[DFT-PBE] Ga3Se2S, two-dimensional crystal: formation energy = -0.61 eV atom⁻¹
[DFT-PBEsol] Cu2IrReAs6 in R-3, at 4 GPa: calculated E_g = 0.00 eV
[MACE-MPA-0 (machine-learned potential)] layered LiRhO2 in R-3m: elastic constant C44 = 34.91 GPa, Poisson's ratio ν_H in the Hill approximation = 0.344, polycrystalline longitudinal sound velocity = 5.377 km/s, v_t (polycrystal) = 2.622 km/s, Debye characteristic temperature from elastic data = 410.1 K
[HSE06@PBE] Si2As2O in Cmc21, -2.25% biaxial strain in the (100) plane: calculated E_g = 1.53 eV
[DFT-PBEsol] Al2BiLaO6 in P4/mmm: volume per atom = 10.7 Å³/atom
[PET-OMAD-S (machine-learned potential)] Cr2InAgO8 in I-4, +1.6% biaxial strain in the (001) plane, other dimensions held: E_strain = 4.513 meV/atom, avg. in-plane stress (+ = tension) = 3.761 GPa
[r²SCAN+D4] BeCd4Zn3Te8 in Pm: CBM effective mass = 0.14 m_e
[WC] Cu3PdN in Pm-3m, +1.5% biaxial strain in the (110) plane (remark: doubtful): avg. in-plane stress (+ = tension) = 4.047 GPa
[SevenNet-l3i5 (machine-learned potential)] In5PAs4 in Cm: lowest zone-centre optic mode frequency (negative when imaginary) = 50.47 1/cm
[DFT-PBEsol] ZnSiO3 in Ibam, +1% biaxial strain in the (100) plane: volume per atom = 14.1 Å³/atom [measured: unstrained ZnSiO3 (C2/c): volume 11.05 Å³/atom (diffraction)]
[SevenNet-0+D3(BJ) (machine-learned potential)] Al3GaO6 in R32: volume per atom = 8.9 Å³/atom
[MACE-MPA-0 (machine-learned potential)] 2H-GaAs, +1.5% biaxial strain in the (0001) plane: E_strain = 4.639 meV/atom, avg. in-plane stress (+ = tension) = 2.023 GPa
[HSE06@PBE] GaIn5P6 in Pm: calculated E_g = 1.52 eV
[PET-OMat-S (machine-learned potential)] W2C in Pbcn: volume per atom = 12.7 Å³/atom
[DFT-PBEsol] InGaAsSb in P3m1: lowest zone-centre optic mode frequency (negative when imaginary) = 32.57 1/cm
[DFT-PBE] ZrCo2Si6 in I4/mmm: electronic density of states near the Fermi level (within about 0.2 eV) = 0.456 states/eV per atom
[PBE+D3(BJ)] SnO in Cmce, started as Cmc21: energy relative to the Cmce phase (form 1) = -0.090 meV/atom
[HSE06@PBE] Ca2SeTe in R3m: calculated E_g = 3.23 eV
[revPBE] 2H-SiC in P63mc, started as wurtzite: G_H = 188.3 GPa, VRH Young's modulus = 435.9 GPa, elastic constant C11 = 494.0 GPa, elastic constant C12 = 98.84 GPa, elastic constant C13 = 46.01 GPa [measured: SiC (alpha, P63mc): shear modulus 178 GPa (ceramic, 298 K, sintered, >98 wt% SiC, bulk density 3.14-3.18 g/cm3), Young's modulus 448 GPa (293 K)]
[DFT-PBEsol] Bi2Pd3Te2 in R-3m: bulk modulus B_0 = 87 GPa
[DFT-PBEsol] BiCa2ScO6 in P4/mmm: volume per atom = 13.7 Å³/atom
[PET-OMAD-S (machine-learned potential)] Ga4Sb3P in P-43m: volume per atom = 26.2 Å³/atom
[RPBE] NbHf3N4 in R-3m, -1% biaxial strain in the (0001) plane (remark: doubtful): electronic density of states near the Fermi level (within about 0.2 eV) = 0.351 states/eV per atom
[DFT-r2SCAN] Ni3PdGeSi3 in Pm, +2% biaxial strain in the (100) plane: cell length a = 5.213 angstrom, cell length b = 3.446 angstrom, unit cell dimension c = 5.925 angstrom, calculated density = 6.855 g/cm3, mean nearest-neighbour distance = 2.320 angstrom, smallest first-neighbour distance of germanium = 2.423 angstrom